Simulation summary

compound  symmetry  case  functional  remark  result  lab value
ordered W0.5Mo0.5Se2  P-6m2  -  rev-vdW-DF2  -  lattice parameter a 3.302 Å; unit cell dimension c 13.06 Å; mass density 8.019 g/cc; average nearest-neighbor distance ⟨d_NN⟩ 2.543 Å; shortest Se–neighbor distance in the first coordination shell 2.539 Å; d_max from Se to its first coordination shell 2.546 Å  -
SnNi4As10  R3m  -  PBE  -  lattice parameter a 7.510 Å; unit cell dimension c 18.88 Å  -
CeSrH6  R-3m  -  PBEsol  -  lattice parameter a 3.766 Å; unit cell dimension c 19.40 Å; mass density 4.887 g/cc; average nearest-neighbor distance ⟨d_NN⟩ 2.120 Å; shortest Ce–neighbor distance in the first coordination shell 2.242 Å; d_max from Ce to its first coordination shell 2.466 Å  -
Ni3Nb  Pmmn  -  PBEsol  -  lattice parameter a 4.194 Å; b 5.043 Å; unit cell dimension c 4.493 Å; mass density 9.402 g/cc; average nearest-neighbor distance ⟨d_NN⟩ 2.495 Å; shortest Ni–neighbor distance in the first coordination shell 2.485 Å  a = 4.25, b = 5.11, c = 4.54 Å (diffraction, on the paper's own axes)
SnKS2  R-3m  +3% uniaxial strain along [0001]  PBEsol  -  lattice parameter a 3.903 Å; unit cell dimension c 22.79 Å; mass density 3.678 g/cc; average nearest-neighbor distance ⟨d_NN⟩ 2.843 Å; shortest K–neighbor distance in the first coordination shell 3.194 Å; d_max from K to its first coordination shell 3.194 Å  unstrained SnKS2 (R-3m): a = 3.67, c = 25.61 Å (diffraction)
rutile NbO2  P42/mnm  at 6 GPa  r2SCAN  -  lattice parameter a 4.911 Å; unit cell dimension c 2.863 Å; mass density 6.006 g/cc; average nearest-neighbor distance ⟨d_NN⟩ 1.987 Å; shortest Nb–neighbor distance in the first coordination shell 1.987 Å; d_max from Nb to its first coordination shell 2.064 Å  NbO2 (rutile type, P42/mnm) at ambient pressure: density = 5.9 g/cm³; NbO2 (rutile, P42/mnm) at ambient pressure: a = 4.84 Å
NbTaLi2O6  P4/m  -  PBE  -  lattice parameter a 5.419 Å; unit cell dimension c 3.940 Å; mass density 5.506 g/cc; average nearest-neighbor distance ⟨d_NN⟩ 2.064 Å  -
PbFeTi  P-62m  at 2 GPa  PBEsol  -  lattice parameter a 7.273 Å; unit cell dimension c 3.295 Å; mass density 10.26 g/cc; average nearest-neighbor distance ⟨d_NN⟩ 2.681 Å; average Fe-site bond length (12 nearest neighbors) 2.915 Å  -
Zn3P2  Pn-3m  at 12 GPa  PBE  -  lattice parameter a 5.473 Å; mass density 5.230 g/cc; average nearest-neighbor distance ⟨d_NN⟩ 2.370 Å; shortest P–neighbor distance in the first coordination shell 2.370 Å; d_max from P to its first coordination shell 2.370 Å; change in cell volume -11.73 %  Zn3P2 (tetragonal, P42/nmc) at ambient pressure: density = 4.54 g/cm³ (calculated from unit cell)
KLaTi2O6  I-42m  +1.5% biaxial strain in the (001) plane  PBEsol  -  lattice parameter a 5.545 Å; unit cell dimension c 7.760 Å; mass density 5.147 g/cc; average nearest-neighbor distance ⟨d_NN⟩ 2.085 Å; shortest La–neighbor distance in the first coordination shell 2.510 Å; d_max from La to its first coordination shell 3.011 Å  -
AgLiF3  R3c  -  PBE  -  lattice parameter a 5.448 Å; unit cell dimension c 15.41 Å; mass density 4.320 g/cc; average nearest-neighbor distance ⟨d_NN⟩ 1.954 Å  -
AlSc2N3  P-3m1  -  PBE  -  lattice parameter a 3.105 Å; unit cell dimension c 7.553 Å; mass density 4.183 g/cc; average nearest-neighbor distance ⟨d_NN⟩ 2.174 Å; shortest Al–neighbor distance in the first coordination shell 2.121 Å; d_max from Al to its first coordination shell 2.121 Å  -
ordered Sn0.25Ge0.75O2  Immm  +2.4% uniaxial strain along [010]  PBEsol  -  lattice parameter a 5.894 Å; b 6.497 Å; unit cell dimension c 6.465 Å; mass density 6.232 g/cc; average nearest-neighbor distance ⟨d_NN⟩ 1.904 Å; shortest O–neighbor distance in the first coordination shell 1.886 Å  -
NbHfO4  P-4m2  -2.4% uniaxial strain along [110]  PBE  -  lattice parameter a 3.553 Å; unit cell dimension c 5.173 Å; mass density 8.534 g/cc; average nearest-neighbor distance ⟨d_NN⟩ 2.042 Å; shortest Hf–neighbor distance in the first coordination shell 2.052 Å; d_max from Hf to its first coordination shell 2.052 Å  -
VNi3Li3O8  R-3m  -  PBE+U  -  lattice parameter a 5.864 Å; unit cell dimension c 14.52 Å  -
YScInN3  I4mm  -  r2SCAN  -  lattice parameter a 3.329 Å; unit cell dimension c 14.05 Å; mass density 6.199 g/cc; average nearest-neighbor distance ⟨d_NN⟩ 2.268 Å; shortest N–neighbor distance in the first coordination shell 2.248 Å; d_max from N to its first coordination shell 2.527 Å  -
Cr6ErSi6  Cmcm  -  PBE  -  lattice parameter a 8.099 Å; b 17.18 Å; unit cell dimension c 4.974 Å  -
GeSi5C5Sn  P3m1  -1% biaxial strain in the (0001) plane  PBE  -  lattice parameter a 3.219 Å; unit cell dimension c 16.83 Å; mass density 4.309 g/cc; average nearest-neighbor distance ⟨d_NN⟩ 1.949 Å; shortest Ge–neighbor distance in the first coordination shell 2.309 Å; d_max from Ge to its first coordination shell 2.418 Å  -
Li2Cr2TeO6  C2/m  -  PBE+U  -  lattice parameter a 5.813 Å; b 8.965 Å; unit cell dimension c 5.380 Å; conventional unit-cell parameter β 113.9 deg  -
CoTaSi  Pnma  -  PBE  -  lattice parameter a 6.216 Å; b 3.656 Å; unit cell dimension c 7.034 Å  -
ordered PtGe0.5Si0.5  P21/m  -  PBEsol  -  lattice parameter a 5.655 Å; b 3.645 Å; unit cell dimension c 6.037 Å; mass density 13.10 g/cc; average nearest-neighbor distance ⟨d_NN⟩ 2.441 Å; conventional unit-cell parameter β 90.31 deg  -
WSnTe4  P-6m2  -  rev-vdW-DF2  -  lattice parameter a 3.622 Å; unit cell dimension c 14.95 Å; mass density 7.947 g/cc; average nearest-neighbor distance ⟨d_NN⟩ 2.921 Å; shortest W–neighbor distance in the first coordination shell 2.756 Å; d_max from W to its first coordination shell 2.756 Å  -
TiHf2N3  I4/mmm  -  PBE  -  lattice parameter a 3.151 Å; unit cell dimension c 13.44 Å; mass density 11.12 g/cc; average nearest-neighbor distance ⟨d_NN⟩ 2.186 Å  -
In2BiSbTe6  -  nanosheet, +2% uniaxial strain along a shortest lattice vector  PBE  -  lattice parameter a 4.423 Å; b 7.400 Å; average nearest-neighbor distance ⟨d_NN⟩ 2.979 Å; z_max − z_min of the atomic positions 7.244 Å; shortest Sb–neighbor distance in the first coordination shell 2.938 Å; d_max from Sb to its first coordination shell 3.262 Å  -
BaYCu2O5  P4/mmm  -0.75% biaxial strain in the (001) plane  r2SCAN  -  lattice parameter a 3.833 Å; unit cell dimension c 7.501 Å; mass density 6.529 g/cc; average nearest-neighbor distance ⟨d_NN⟩ 2.085 Å; shortest Cu–neighbor distance in the first coordination shell 1.944 Å; d_max from Cu to its first coordination shell 2.010 Å  -
trigonal Se  -  -  PBE  doubtful  lattice parameter a 4.510 Å  a = 4.35, c = 4.95 Å (hexagonal, X-ray diffraction)
SnTaSr2O6  P4/mmm  at 4.5 GPa  PBE  -  lattice parameter a 4.094 Å; unit cell dimension c 8.226 Å; mass density 6.877 g/cc; average nearest-neighbor distance ⟨d_NN⟩ 2.185 Å; change in cell volume -3.508 %  -
Ti5Ge3  P63/mcm  -  PBEsol  -  lattice parameter a 7.496 Å; unit cell dimension c 5.149 Å; mass density 6.061 g/cc; average nearest-neighbor distance ⟨d_NN⟩ 2.568 Å; shortest Ge–neighbor distance in the first coordination shell 2.565 Å; d_max from Ge to its first coordination shell 3.058 Å  a = 7.552, c = 5.234 Å (Mn5Si3 type (D8_8), X-ray diffraction)
Fe4CdB4Pb  Cmmm  at 4 GPa  PBE  -  lattice parameter a 2.948 Å; b 12.87 Å; unit cell dimension c 5.716 Å; mass density 8.975 g/cc; average nearest-neighbor distance ⟨d_NN⟩ 2.089 Å; shortest B–neighbor distance in the first coordination shell 1.729 Å  -
Al2Nb3TiC2  P-3m1  +2% biaxial strain in the (0001) plane  PBE  -  lattice parameter a 3.156 Å; unit cell dimension c 27.44 Å; mass density 5.674 g/cc; average nearest-neighbor distance ⟨d_NN⟩ 2.352 Å; shortest Ti–neighbor distance in the first coordination shell 2.140 Å; d_max from Ti to its first coordination shell 2.140 Å  -
InAl3C3  P-6m2  -0.75% uniaxial strain along [1-100]  PBEsol  -  lattice parameter a 3.388 Å; unit cell dimension c 9.439 Å; mass density 4.077 g/cc; average nearest-neighbor distance ⟨d_NN⟩ 2.016 Å; shortest Al–neighbor distance in the first coordination shell 1.961 Å; d_max from Al to its first coordination shell 2.130 Å  -
Ga3P2As  P3m1  +1.6% biaxial strain in the (0001) plane  PBEsol  -  lattice parameter a 3.959 Å; unit cell dimension c 9.476 Å; mass density 4.468 g/cc; average nearest-neighbor distance ⟨d_NN⟩ 2.378 Å; shortest P–neighbor distance in the first coordination shell 2.354 Å; d_max from P to its first coordination shell 2.402 Å  -